DFT results

MgZnGe (magnesium zinc germanide) (No. 194) | r2SCAN | formation energy: -0.07 eV/atom
Ta-Nb-W-Mo compound TaNb3W2Mo6 (No. 71) | r2SCAN | formation energy: -0.09 eV/atom
CaGe4O4 (No. 141) | MACE-MPA-0 (machine-learned potential) | formation energy: -0.96 eV/atom
Ti-Fe-Sn compound TiFeSn (No. 194) | RPA@r2SCAN (remark: doubtful: it includes the strain energy of another functional's geometry) | formation energy: -0.20 eV/atom
C12H18Cd2Cl4N6Se2 (No. 2) | vdW-DF3-opt2 (remark: doubtful: it includes the strain energy of another functional's geometry) | formation energy: -0.23 eV/atom
SnPtS4 (Imma) | PET-OMat-S (machine-learned potential) | formation energy: -0.40 eV/atom
Nb-Ni compound NbNi3 (No. 166) | WC (remark: doubtful: it includes the strain energy of another functional's geometry) | formation energy: -0.28 eV/atom [experiment: NbNi3 (δ): formation enthalpy -130 kJ/mol]
Sc-Ni-Ga compound ScNi2Ga7 (No. 139) | r2SCAN | formation energy: -0.46 eV/atom
Ca-Cu-Zn compound Ca2Cu2Zn (No. 71) | PBEsol | formation energy: -0.17 eV/atom
Ta2VSnSe8 (P3m1) | LDA (remark: doubtful: it includes the strain energy of another functional's geometry) | formation energy: -0.59 eV/atom
Mg2Cd2S3Se (No. 123) | r2SCAN | formation energy: -1.12 eV/atom
NbRu5Al4 (P4/mmm) | LDA (remark: doubtful: it includes the strain energy of another functional's geometry) | formation energy: -0.60 eV/atom
Ta4Ir (I4/m) | SevenNet-0 (machine-learned potential) | formation energy: -0.32 eV/atom
Cu-Al compound Cu6Al (No. 148) | PET-OMat-S (machine-learned potential) | formation energy: -0.04 eV/atom
HgIn4P4Te (No. 160) | r2SCAN | formation energy: -0.31 eV/atom
Cu3S2Se (No. 115) | PBEsol | formation energy: -0.18 eV/atom
La-Fe-Cu-Al compound LaFeCuAl5 (No. 44) | optB88-vdW | formation energy: -0.40 eV/atom
Sr2BiI (strontium bismuth iodide) (No. 74) | r2SCAN+D4+SOC (remark: doubtful: it includes the strain energy of another functional's geometry) | formation energy: -1.52 eV/atom
Ag-Cu compound Ag9Cu (No. 83) | PET-OMAD-S (machine-learned potential) | formation energy: 0.03 eV/atom
CdAg4As2 (cadmium silver arsenide) (No. 166) | PET-OMat-S (machine-learned potential) | formation energy: 0.09 eV/atom
IrRh2CoAl4 (R-3m) | r2SCAN | formation energy: -0.98 eV/atom
Sn8Si7C (No. 160) | WC (remark: doubtful: it includes the strain energy of another functional's geometry) | formation energy: 0.32 eV/atom
4H-zinc selenide, started as P63mc (form 2) | MS2 (remark: doubtful: it includes the strain energy of another functional's geometry) | formation energy: -0.66 eV/atom [experiment: ZnSe (F-43m): formation enthalpy -160 kJ/mol, or -0.85 eV/atom (298 K, thermochemical tables)]
Zr-Ni-Hg compound ZrNi2Hg3 (No. 191) | LDA (remark: doubtful: it includes the strain energy of another functional's geometry) | formation energy: 0.18 eV/atom